DFT results

YAgIn2 [I4/mmm], (116) facet / r²SCAN / E_vac − E_F 3.81 eV
AuPb [P6_3/mmc], (21-30) facet / r²SCAN / E_vac − E_F 4.00 eV
Au, (111) facet / r²SCAN / E_vac − E_F 5.21 eV; vs measured: work function 5.31 eV ((111) face)
NbPtSi [Pnma], (210) surface / r²SCAN / E_vac − E_F 4.66 eV
Nb3W2Mo4 [P-3m1], (11-20) facet / r²SCAN / E_vac − E_F 4.53 eV
RbB6 [Pm-3m], (111) facet / r²SCAN / E_vac − E_F 3.72 eV
MnAl3 [Pm-3m], (110) surface / r²SCAN / E_vac − E_F 4.16 eV
NbTe5 [Cmcm], (041) facet / r2SCAN+rVV10 / E_vac − E_F 4.44 eV
InSnTe2 [R-3m], (10-17) facet / r2SCAN+rVV10 / E_vac − E_F 4.40 eV
Zr4C2O [C2/m], (101) facet / r²SCAN / E_vac − E_F 2.88 eV
Cu2ZnMnTe4 [I-42m], (001) facet / r²SCAN / E_vac − E_F 5.51 eV
SrZn5 [P6/mmm], (20-21) facet / r²SCAN / E_vac − E_F 3.37 eV
Y2AsSe [R-3m], (10-14) surface / r²SCAN / E_vac − E_F 2.78 eV
CaPr2Sn2 [P4/mbm], (100) facet / r²SCAN / E_vac − E_F 3.40 eV
KCu3Te3 [R-3], (10-11) facet / r²SCAN / E_vac − E_F 4.65 eV
HgIn4Te3 [C2/m], (001) surface / r2SCAN+rVV10 / E_vac − E_F 4.19 eV
Hf3C2O [C2/m], (10-1) surface / r2SCAN+rVV10 / E_vac − E_F 2.67 eV
Mn6Fe7 [R-3m], (10-14) surface / r²SCAN / E_vac − E_F 4.13 eV
HfMoC2 [P6_3/mmc], (11-28) facet / r²SCAN / E_vac − E_F 3.69 eV
Cu5Ag [P4/mmm], (110) surface / r²SCAN / E_vac − E_F 4.42 eV
ZnSnBi2 [I-42d], (110) surface / r2SCAN+rVV10 / E_vac − E_F 4.35 eV
Zr6FeBi2 [P-62m], (10-10) facet / r²SCAN / E_vac − E_F 3.71 eV
Sr4Nb5O15 [C2/m], (100) facet / r²SCAN / E_vac − E_F 2.90 eV
CsCl-type ZrRu, (210) facet / r²SCAN / E_vac − E_F 3.71 eV